DFT results

Formula; Symmetry; Case; Functional; Remark; Result; measured
iridium copper nitride (IrCu3N); Pm-3m; -; SevenNet-0 (machine-learned potential); -; "shear modulus (VRH average) 45.11 GPa; Young's modulus E in the Hill approximation 125.6 GPa; second-order elastic constant C11 268.2 GPa; second-order elastic constant C12 155.3 GPa; second-order elastic constant C44 38.81 GPa; ν_VRH 0.392"; -
tungsten rhenium oxide (W3ReO12); Cm; at a pressure of 5 GPa; BLYP; -; near-Fermi-level density of states (DOS, window half-width ≈ 0.4 eV) 0.123 states/eV per atom; -
zirconium tantalum molybdenum carbide (ZrTa2Mo3C6); P2/m; +2.4% biaxial strain parallel to (001), zero out-of-plane strain; PBEsol; -; "mean nearest-neighbour distance 2.200 Å; d_min(C–first shell) 2.173 Å; maximum distance from C to its first-shell neighbors 2.335 Å"; -
W2MoTaSe8; P3m1; at 4 GPa; PBE+rVV10L; -; near-Fermi-level density of states (DOS, window half-width ≈ 0.4 eV) 0.206 states/eV per atom; -
B2 VRu; Pm-3m; -; LAK; -; calculated energy gap 0.00 eV; band gap = 0 eV (CsCl type, a metal, no gap)
Al3In2P3As2; R3m; +2.4% biaxial strain parallel to (0001), zero out-of-plane strain; RPBE; -; "hole eff. mass (directional harmonic avg.) 0.200 mₑ; total energy per atom referenced to zero strain 13.24 meV/atom; mean in-plane stress (negative in compression) 3.348 GPa"; -
bismuth aluminum oxide (BiAlO3); R-3c; -; PBE0; -; calculated minimum direct band gap 4.278 eV; -
tantalum pentoxide; I4/mmm; at a pressure of 10 GPa; MACE-MPA-0 (machine-learned potential); -; cell volume per atom 17.7 Å³ per atom; Ta2O5 (Pmmm) at ambient pressure: volume = 12.73 Å³/atom (diffraction)
indium aluminum nitride (In3AlN4); P3m1; -; B3LYP; -; calculated energy gap 1.77 eV; -
Ge2N2O; Cmc2_1; -; PBE; -; calculated energy gap 2.88 eV; -
Sc4YBN6; P3m1; -; PET-MAD-S 1.6 (machine-learned potential); -; formation energy from the elements -1.52 eV/atom; -
2H-tin disulfide; -; +1% axial strain in the [1-100] direction; PBE+D3(BJ); -; min. optical phonon freq. at Γ (imag. as negative) 195.0 cm-1; -
hafnium zirconium niobium nitride (Hf2ZrNb2N5); I4mm; ε_biax = -0.8% in the (100) plane; PBE; doubtful; total energy per atom referenced to zero strain 2.594 meV/atom; -
NbScSrBaO6; P4/nmm; -1.2% axial strain in the [110] direction; PBE; -; cell volume per atom 13.9 Å³ per atom; -
nickel germanide; P2_13; -; PBE; -; "density 8.220 g/cm^3; mean nearest-neighbour distance 2.474 Å; lattice parameter a 4.734 Å; average distance from the Ge site to its 7 nearest neighbors 2.537 Å"; -
CuAu-ordered AlGaN2; -; -; PBEsol; without LO-TO splitting; highest phonon wavenumber at q = 0 (without LO–TO splitting) 688 cm-1; -